Computed values

Calculations on Sc3Zr [Pmm2] with optB88-vdW yield a density of electronic states g(E) within roughly 0.2 eV on either side of the Fermi level of 1.736 states/eV per atom and an avg. Fermi velocity v_F of 1.774 10⁵ m/s. With SCAN, we obtain for strontium carbonate [R3m] (+0.75% strain applied along the [0001] axis) a volume of 12.7 A^3/atom. When unstrained SrCO3 (Pnma) is measured, the volume is 12.95 Å³/atom (diffraction). With optB86b-vdW, we obtain for Rb2KPdCl5F [Cm] a theoretical band gap of 0.00 eV. With SCAN+rVV10, we obtain for LuRhPtAu [Pmmm] a ΔE_f of -0.93 eV per atom. With hybrid DFT (HSE06), we obtain for CuAuAgIn [P42/mmc] (using the PdAuAgIn cell parameters) a theoretical band gap of 0.00 eV. Calculations on LaPtSi3 [I4mm] (using the LaPtGe3 cell parameters) with rev-vdW-DF2 yield a theoretical band gap of 0.00 eV. Calculations on Ca2ZnNi2 [Immm] (-0.8% biaxial strain parallel to (100)) with SevenNet-l3i5 (machine-learned potential) yield a strain energy per atom of 0.650 meV per atom and a mean in-plane stress σ_∥ (positive = tensile) of -0.695 GPa. With DFT (r2SCAN), we obtain for Al5P3Sb2 [R3m] (-1.5% biaxial strain in the (10-10) plane) a strain along the (10-10) plane normal of 0.988 %. Calculations on HgZn4Te3S2 [P1] with DFT (r2SCAN) yield a K_0 of 56 GPa. With DFT (r2SCAN), we obtain for indium arsenate [I41/amd] a static dielectric constant κ of 10.5. Calculations on HfZr3SeTe7 [Pm] with DFT-LDA (remark: doubtful: it includes the strain energy of another functional's geometry) yield a ΔE_f of -0.91 eV per atom. Calculations on ZrTiGe2O8 [Immm] (at 10 GPa) with DFT (r2SCAN) yield a softest optical mode frequency at q = 0 (negative if unstable) of 24.50 cm^-1. Calculations on TiTaWAl [P4mm] with BEEF-vdW (remark: without LO-TO splitting) yield an ω_max(Γ) of 307 cm^-1. Calculations on InGa3As3N [Pm] with DFT (PBEsol) yield a volume of 20.6 A^3/atom. Calculations on Cd2Hg4SOTe4 [C2] with DFT (PBEsol) yield a ΔE_f of -0.24 eV per atom. Calculations on Fe2Pd2Al [R-3m] with PET-OMat-S (machine-learned potential) yield a shear modulus (VRH average) of 50.01 GPa, an E_VRH of 134.4 GPa, an elastic stiffness c11 of 254.2 GPa, an elastic stiffness c12 of 116.2 GPa, an elastic stiffness c13 of 79.52 GPa and an elastic stiffness c33 of 240.5 GPa. With DFT (r2SCAN), we obtain for zinc-blende strontium oxide an average ε_∞ of 3.150, a polarization-averaged long-wavelength refractive index of 1.775 and a Δn (n_e − n_o) of 0.000. Measurements on SrO (Fm-3m) find an electronic permittivity of 3.5 and a refractive index of 1.87 (at 589.3 nm, 293 K). With r2SCAN+D3(BJ), we obtain for δ-gallium oxide (at 6 GPa) (remark: without LO-TO splitting) an ω_max(Γ) of 757 cm^-1. In experiments on Ga2O3 (C2/m), the highest zone-centre phonon is 767 cm⁻¹ (at room temperature, by Raman scattering, on a single crystal). With hybrid DFT (HSE06), we obtain for ordered Cd0.75Mg0.25Se [I-42m] a theoretical minimum direct energy gap of 1.986 eV. Calculations on HgBe3S3Se [R3m] with DFT (r2SCAN) yield a static dielectric constant κ of 10.5. With rev-vdW-DF2, we obtain for Co3Ag2Cu [C2/m] a total magnetic moment per atom of 0.80 Bohr magnetons per atom. Calculations on Sc3Al2AgSe8 [R3m] with DFT (r2SCAN) yield a theoretical band gap of 0.73 eV. Calculations on ZrNbSe4 [I-4m2] (-1.5% uniaxial strain along [001], other dimensions held) with DFT (PBEsol) yield a density of electronic states g(E) within roughly 0.2 eV on either side of the Fermi level of 0.378 states/eV per atom, an unscreened plasma energy averaged over polarisation directions of 3.142 eV, a ħω_p,ab of 3.407 eV, a ρ × λ (directional average) of 24.49 10⁻¹⁶ Ω m², a basal-plane ρλ of 20.98 10⁻¹⁶ Ω m² and a ρλ figure of merit for c-axis transport of 36.78 10⁻¹⁶ Ω m². With hybrid DFT (HSE06), we obtain for MgK2ZnF6 [Fm-3m] a theoretical band gap of 8.18 eV. Calculations on TaMoS3Te [P3m1] (+1% biaxial strain parallel to (0001)) with OFR2 yield a theoretical band gap of 0.00 eV. With hybrid DFT (HSE06), we obtain for Ta2NbAsP2 [Amm2] a θ_D from elastic constants of 471.5 K. Calculations on Ca2V2O7 [P-1] (-1.5% uniaxial strain along [010]) with r2SCAN+D3(BJ) yield an average ε_∞ of 3.803 and a polarization-averaged long-wavelength refractive index of 1.950. Calculations on La2Lu3ZrGa4 [C222] with DFT (r2SCAN) yield a volume of 25.4 A^3/atom. Calculations on CuAl2Se3Br [Cm] with DFT (PBEsol) yield a softest optical mode frequency at q = 0 (negative if unstable) of 44.09 cm^-1. Calculations on Ag4C2SO5 [Pm] with DFT (r2SCAN) (remark: doubtful: the cell and its end members may not have kept one structure) yield a mixing energy relative to Ag2CO3 and Ag2CS3 in the P21/m structure of 2.355 meV per atom. With MACE-MPA-0 (machine-learned potential), we obtain for Sc2TiCu3 [Cmmm] a volume of 16.3 A^3/atom. With r2SCAN+D3(BJ), we obtain for Fr2CsBiH2F4 [I4/mmm] a softest optical mode frequency at q = 0 (negative if unstable) of -235.9 cm^-1, an average ε_∞ of 2.944, a polarization-averaged long-wavelength refractive index of 1.716 and a Δn (n_e − n_o) of 0.265.